Simulation summary

Crystal	Symmetry	System	Functional	Remark	Result	experiment
magnesium selenide	P63mc, #186	-	PBE	-	lowest optical phonon at the zone centre (negative if imaginary) 19.33 cm⁻¹; mean electronic relative permittivity 4.653; long-wavelength refractive index (mean over directions) 2.157; birefringence (extraordinary less ordinary index) 0.002	MgSe (rock salt, Fm-3m): refractive index 2.44 (at 589 nm); MgSe (rock-salt, Fm-3m): electronic permittivity 5.95
Sn3S2Se	C2/m, #12	uniaxial ε_[001] = +2%, ε_⊥ = 0	rev-vdW-DF2	-	calculated smallest direct gap 0.369 eV	-
BaSrHf2Ag4Bi4	R3m, #160	-	PET-OMat-S (machine-learned potential)	-	formation energy -0.10 eV/atom	-
ScGe2SbS5	-	sheet	AM05	doubtful: the result may have an error that comes from the set-up or the analysis	mean electron effective mass 1.35 m_e	-
SnGeSi2O8	Pm, #6	+2% biaxial strain in (001), no Poisson relaxation	PBEsol	-	mean in-plane stress, positive in tension 10.71 GPa	-
SrPbTi2O6	Amm2, #38	-	PBEsol	-	longest distance from Pb to its first shell of neighbours 2.510 Å	-
MoTeO6	Pmn21, #31	-1% (010) biaxial strain	rev-vdW-DF2	-	volume 12.1 Å³/atom	-
ZrMoO5	Pm	-1% biaxial strain in the (010) plane	CHGNet 0.3.0+D3(BJ) (machine-learned potential)	-	volume 13.6 Å³/atom	-
Ag2Se	P212121	-1.5% biaxial strain in the (001) plane	PBEsol	-	volume 19.0 Å³/atom	unstrained Ag2Se (P212121): volume 19.80 Å³/atom (diffraction)
MgCu5O6	Cm	-	PBE	-	density of states within about 0.4 eV of the Fermi level 0.953 states/eV per atom; spin polarisation near the Fermi level -11.39 %; largest spin moment on one atom 0.328 μB	-
ScSbTe2Se	-	sheet	HSE06	-	calculated smallest direct gap 1.651 eV	-
vanadium(III) oxybromide	-	two-dimensional (2D) nanosheet, at the lattice parameters of TiOBr	PBEsol	doubtful	largest spin moment on one atom 1.529 μB	-
bismuth chloride oxide	P4/nmm, #129	at the lattice parameters of YOCl	PBE	-	calculated smallest direct gap 2.578 eV	unstrained BiOCl (P4/nmm): smallest direct gap 3.5 eV (298 K, optical absorption)
V6GaGe	Pm-3	+2% biaxial strain in the (001) plane	MACE-MPA-0 (machine-learned potential)	-	energy relative to the unstrained cell 5.617 meV/atom; mean in-plane stress, positive in tension 3.793 GPa	-
Nb2AlC	P63/mmc	on the lattice of Zr2AlC	r²SCAN	-	mean distance to the nearest neighbour 2.472 Å; mean distance from the Nb site to its 3 nearest neighbours 2.259 Å	-
normal spinel magnesium orthotitanate	-	-	HSE06	-	calculated band gap 6.30 eV	-